Calculations on Sc3AlO6 (space group R3, #146) with DFT (LDA) (remark: doubtful) yield a hole effective mass mh* harmonically averaged over directions of 1.312 m_0.

Calculations on Cs3BrI2 (space group P4/mmm, #123) with MACE-MPA-0 (machine-learned potential) yield a frequency of the lowest Γ-point optical mode (negative values denote imaginary frequencies) of 19.72 cm^-1.

Calculations on Ge2BiGa3S8 (space group C222, #21) with PET-OMat-S (machine-learned potential) (remark: without LO-TO splitting) yield a highest Γ-point phonon frequency of 332 cm^-1.

With vdW-DF-cx, we obtain for LaBiAl2O6 (space group P4/nbm, #125) an electron effective mass m* of 0.59 m_0.

Calculations on MgZn4O5 (space group Cm, #8) (+1% biaxial strain in the (100) plane) with PET-OMAD-S (machine-learned potential) yield a mean atomic volume of 12 Å3/atom.

With DFT (PBE), we obtain for VP2O7 (space group P2_1, #4) (+2.4% biaxial strain in the (100) plane) a mean atomic volume of 14 Å3/atom. In experiments on unstrained VP2O7 (P21), the volume is 12.38 Å³/atom (diffraction).

With DFT (r2SCAN), we obtain for alpha-quartz SiO2 (space group P3_221, #154) (-0.5% biaxial strain in the (0001) plane) (remark: doubtful: the differences between the cells may be largely numerical noise or rounding) a hole effective mass mh* harmonically averaged over directions of 3.229 m_0.

Calculations on Ba2ZrPbO6 (space group P4/mmm, #123) (-2% uniaxial strain along [110]) with DFT (PBEsol) yield a strain-induced change in total energy of 4.050 meV atom⁻¹ and a uniaxial stress σ (positive in tension) of -4.123 GPa.

With GFN1-xTB (tight binding), we obtain for CSi13 (space group R3, #146) a mean atomic volume of 20 Å3/atom.

Calculations on BiSbSe3 (space group R3m, #160) with r²SCAN+D4 yield an incompressibility of 32 GPa.

With DFT (r2SCAN), we obtain for a sheet of HfSnS2Se2 a CBM depth below vacuum of 6.2 eV.

With DFT (LDA), we obtain for WZrN2 (space group Pmma, #51) a D(E) averaged from about 0.2 eV below to about 0.2 eV above EF of 0.297 states/eV per atom.

Calculations on BaAg2O2 (space group I4_1/amd, #141) with PET-OMat-S (machine-learned potential) yield a mean atomic volume of 19 Å3/atom.

With rVV10, we obtain for AlB2N2P (space group Cm, #8) an enthalpy of formation of -0.6 eV atom⁻¹.

With DFT (PBEsol), we obtain for Al2PAs (space group Pmn2_1, #31) a mean atomic volume of 22 Å3/atom.

With DFT (LDA), we obtain for SnSi4C5 (space group P3m1, #156) (+1.6% biaxial strain in the (0001) plane) a strain-induced change in total energy of 9.258 meV atom⁻¹ and an average in-plane normal stress (+ tensile, − compressive) of 8.121 GPa.

Calculations on L10 PdZn (+2% uniaxial strain along [100]) with DFT (PBEsol) yield a computed band gap Eg of 0.0 eV.

Calculations on cubic Laves phase MgZn2 with revPBE yield a mean atomic volume of 17 Å3/atom. Measurements on MgZn2 (P63/mmc) find a volume of 16.23 Å³/atom (diffraction).

Calculations on TiV2Si6 (space group C222, #21) with PET-OMAD-S (machine-learned potential) (remark: without LO-TO splitting) yield a highest Γ-point phonon frequency of 415 cm^-1.

With DFT (PBEsol), we obtain for Sc2LuAlO6 (space group P-6m2, #187) (+1.5% uniaxial strain along [0001]) an electron effective mass m* of 0.58 m_0.

With PW91, we obtain for Na4Mn4PAs3 (space group P4mm) a computed band gap Eg of 0.2 eV.

With GW (G0W0 from PBE), we obtain for cubic perovskite YAlO3 (space group Pm-3m) (at 7.5 GPa) a computed direct gap Eg,dir of 5.339 eV.

With PET-OMat-S (machine-learned potential), we obtain for InGa2As2Sb (space group I-4m2, #119) (+2.4% shear strain between [110] and [001]) a strain-induced change in total energy of 1.823 meV atom⁻¹ and a shear stress σs of 0.886 GPa.

With DFT (LDA), we obtain for AgCuIn2 (space group Pmm2, #25) a mean atomic volume of 18 Å3/atom.

With DFT (PBE), we obtain for InGa2AlO6 (space group Cm, #8) (+1% biaxial strain in the (001) plane) a strain-induced change in total energy of 1.919 meV atom⁻¹ and an average in-plane normal stress (+ tensile, − compressive) of 2.918 GPa.

With PBE+D3(BJ), we obtain for Te-I a frequency of the lowest Γ-point optical mode (negative values denote imaginary frequencies) of 78.91 cm^-1.

With SevenNet-l3i5 (machine-learned potential), we obtain for BaSr2Hf3O9 (space group P4/mmm, #123) an incompressibility of 162 GPa.

With HSE06@PBE, we obtain for K2MgO2 (space group Immm, #71) (on the lattice of K2PdO2) a computed band gap Eg of 2.6 eV.

Calculations on Sc2GaAlO6 (space group Cm, #8) with DFT (PBEsol) yield a shortest center-to-vertex distance in the O coordination polyhedron of 1.786 Å and a d_max from O to its first coordination shell of 2.269 Å.

Calculations on GeTiO4 (space group Cmmm) with DFT (PBEsol) (remark: doubtful) yield an εs of 65.

Calculations on Y3Ni2Si3 (space group Cmcm, #63) with DFT (PBE) yield a magnetic moment of 0.0 Bohr magnetons per atom.

With MACE-MPA-0 (machine-learned potential), we obtain for cubic perovskite SrNbO3 (space group Pm-3m) an enthalpy of formation of -2.9 eV atom⁻¹.